DFT-LDA predicts that Ti3AuIn2 (P4/mmm) (+3% biaxial strain in the (001) plane, other dimensions held) has a N(E) within ~0.2 eV of EF of 0.998 states/eV per atom.
hybrid DFT (HSE06) gives CrN (I4/mmm) (-3% uniaxial strain along [100]) a maximum spin magnetic moment on a single atom of 2.668 μ_B. Measurements on unstrained CrN (orthorhombic, Pnma) find an ordered moment of 2.4 μB (for Cr).
DFT (r2SCAN) gives TaTiCo3Cu (R3m) a V/N of 12.4 A^3/atom.
DFT (PBEsol) gives Cs2PdCdBr6 (I4/mmm) a V/N of 32.1 A^3/atom.
SevenNet-l3i5 (machine-learned potential) predicts that Ni6Pd2Sn3Sb (Pmm2) (+0.5% uniaxial strain along [001]) has a V/N of 16.4 A^3/atom.
MACE-MPA-0 (machine-learned potential) gives Ca2NiCd3Ga4 (P-4m2) (remark: without LO-TO splitting) a highest-frequency Γ mode without LO–TO splitting of 202 cm^-1.
hybrid DFT (HSE06) predicts that Sb2AgTe4 (P3m1) has a calculated band gap of 0.00 eV.
DFT (PBEsol) predicts that YBiO4 (I4_1/amd) (-0.8% biaxial strain in the (001) plane) (remark: doubtful) has a hole eff. mass (directional harmonic avg.) of 1.125 m0.
GW (G₀W₀@PBE) gives SnSSe (P6_3mc) (+3% biaxial strain in the (0001) plane, other dimensions held) a calculated band gap of 1.36 eV. Experimentally, SnSSe (alloy, P-3m1) has a band gap of 1.59 eV (nanostructure, diffuse reflectance).
r²SCAN+rVV10 predicts that GeSSe (Pm) has a density of 4.760 g/cm³, a mean nearest-neighbour distance of 2.457 Å, an a-axis lattice constant of 6.065 Å, a b lattice parameter of 3.507 Å, a cell parameter along the c axis of 12.05 Å and a cell angle beta (conventional cell) of 90.26 degrees. Measurements on GeSSe (α) find a density of 4 g/cm³.
DFT (r2SCAN) predicts that La2Cu2Au3 (C2/m) (at 1 GPa) has a power reflection coefficient at 589 nm of 55.00 %, an optical constant n at 589 nm of 2.590, an optical constant k at λ = 589 nm of 3.184, an optical constant n at 193 nm of 1.347 and an optical constant k at λ = 193 nm of 1.912.
DFT (r2SCAN) predicts that Ti3Ru3IrPt2Sn3 (Imm2) (+1.5% uniaxial strain along [100]) has a V/N of 15.9 A^3/atom.
MACE-MPA-0 (machine-learned potential) predicts that tetragonal BaYFe4O7 has a V/N of 14.5 A^3/atom.
DFT (r2SCAN) predicts that Ga5InN6 (Pmm2) has a compression modulus of 184 GPa.
DFT (PBEsol) gives Mn2Ir2Co2GaSi (P-4m2) (+1.5% biaxial strain in the (001) plane, other dimensions held) a magnetic moment per atom of 1.13 μB per atom.
BEEF-vdW gives C4H10Cl2N6O4Zn (P2_1/c) (at 4 GPa) a V/N of 9.5 A^3/atom. In the lab, C4H10Cl2N6O4Zn (P21/c) at ambient pressure shows a volume of 10.23 Å³/atom (diffraction).
DD-r²SCANH gives CaAgTeF (P4/nmm) (+1% uniaxial strain along [001]) a calculated smallest direct gap of 2.531 eV.
HSE06+D3(BJ) predicts that C3H6O (P2_1/c) (at 3 GPa) has a calculated smallest direct gap of 5.230 eV and a hole eff. mass (directional harmonic avg.) of 4.376 m0.
LDA (VWN) gives HfNi2Al5 (I4/mmm) a N(E) within ~0.2 eV of EF of 0.302 states/eV per atom.
DFT (r2SCAN) predicts that MnCo2PdNi4 (P-4m2) (remark: doubtful: the cell isn't fully relaxed) has a N(E) within ~0.2 eV of EF of 0.843 states/eV per atom, a spin polarisation near the Fermi level of -67.21 % and a maximum spin magnetic moment on a single atom of 3.617 μ_B.
DFT (r2SCAN) gives Na7Ag5Sb4O16 (P2) a formation energy of -1.40 eV per atom.
DFT (r2SCAN) predicts that Cu2Al2Se2TeS (P1) has an effective mass of electrons of 0.21 m0.
DFT (PBEsol) gives VPtGa (Cmcm) (-4.5% uniaxial strain along [010]) a magnetic moment per atom of 0.00 μB per atom.
r²SCAN-L predicts that NaBrF (I4/mmm) has a hole eff. mass (directional harmonic avg.) of 1.226 m0.
DFT (PBEsol) gives CuFeBr2I2 (P1) (+2% biaxial strain in the (010) plane) a hole eff. mass (directional harmonic avg.) of 1.206 m0, a maximum spin magnetic moment on a single atom of 3.475 μ_B, a strain energy of 1.510 meV per atom and an average in-plane stress (tensile positive) of 0.368 GPa.
hybrid DFT (HSE06) predicts that Ru5Rh3 (Im-3m) has a N(E) within ~0.2 eV of EF of 0.686 states/eV per atom, a spin polarisation near the Fermi level of -37.79 % and a maximum spin magnetic moment on a single atom of 2.346 μ_B.
PET-OMAD-S (machine-learned potential) gives ZrTa3Pt2Ge4 (Cm) (+0.5% uniaxial strain along [001]) a V/N of 16.6 A^3/atom.
HSEsol predicts that Zr5Al4 (P6_3/mcm) has a N(E) within ~0.4 eV of EF of 0.613 states/eV per atom.
PET-OMat-S (machine-learned potential) gives Cu2SnTe3 (Imm2) (at 2 GPa) an isotropic shear modulus μ (Hill approximation) of 17.36 GPa, a polycrystalline Young's modulus (Hill) of 47.10 GPa, a VRH Poisson's ratio of 0.357, a longitudinal sound velocity vl (polycrystalline) of 3.559 km s⁻¹, an isotropic aggregate VS of 1.680 km s⁻¹ and a θD^el of 184.7 K.
DFT (PBEsol) gives CdZn3S2Se2 (Pmm2) an effective mass of electrons of 0.11 m0.
PET-OMat-S (machine-learned potential) predicts that Cs2PbHfSe4 (P2/m) has a V/N of 33.1 A^3/atom.
HSE06+BSE gives hexagonal triberyllium dinitride a BSE refractive index at 589 nm of 2.215.